pyrite FeS₂ in No. 205 was studied in PBE+D3, where its volume equals 12.7 Å^3/atom. Measurements on FeS2 (Pa-3) find a volume of 13.25 Å³/atom (diffraction).

Within optB86b-vdW, La2O2Te in I4/mmm is found to have a computed lowest direct bandgap of 2.17 eV.

Within DFT-PBE, zincblende GaAs is found to have a longitudinal velocity of sound of 4.77 km/s, a transverse speed of sound of 2.83 km/s and a characteristic Debye temperature Θ of 323 K. In experiments on it, the longitudinal speed of sound is 5.24 km/s, the transverse speed of sound is 3.35 km/s (single crystal, 300 K, piezoelectrically active shear mode) and the Debye temperature is 344 K (zincblende, 300 K).

Bi2MnTe4 in R-3m was studied in HSEsol, Reuss's bound, as under hydrostatic pressure, where its bulk elastic modulus equals 29 GPa.

Within r²SCAN+D4, trippkeite (CuAs₂O₄) is found to have an elastic stiffness c33 of 170 GPa, an elastic stiffness c44 of 17.4 GPa and an elastic stiffness c66 of 30.1 GPa.

Bi₇O₅F₁₁ in No. 5 was studied in DFT (LDA), where its computed band-gap energy equals 3.91 eV. As measured, Bi7O5F11 (C2) has a band gap of 4.05 eV (UV-vis diffuse reflectance).

chalcopyrite CuGaS2 in I-42d (on the r2SCAN structure) was studied in an optimally tuned hybrid with spin-orbit coupling, where its computed lowest direct bandgap equals 2.34 eV. Experiment gives it a band gap of 2.4 eV (chalcopyrite, 300 K).

Within r²SCAN, corrected for spin-orbit coupling, NaBa₄Sb₃O₁₂ in No. 229 is found to have a formation energy of -2.36 eV per atom.

B2 CuZn was studied in rev-vdW-DF2, where its volume equals 12.8 Å^3/atom. In experiments on CuZn (Pm-3m), the volume is 12.77 Å³/atom (diffraction).

Within r²SCANh, Be2(BO3)(OH) in Pbca is found to have a unit-cell parameter a of 4.417 Å, a lattice constant b of 9.742 Å and a lattice constant c of 12.126 Å. When it is measured, a = 4.436, b = 9.654, c = 12.347 Å (diffraction, on the paper's own axes).

Within LAK, Bi2CdS4 in C2/m is found to have a unit-cell parameter a of 13.421 Å, a lattice constant b of 4.056 Å, a lattice constant c of 15.342 Å and a lattice angle β of 115.50 degrees. Experiment gives it a = 13.12, b = 3.986, c = 14.623 Å (single crystal, 296.2 K, single-crystal X-ray diffraction, on the paper's own axes).

B1 BaO was studied in hybrid DFT (HSE06) (remark: of the electrons alone, at long wavelengths), where its refractive index n equals 1.92 and its n_max − n_min equals 0.000. Experiment gives it a refractive index of 1.98 (rock-salt, at 589 nm).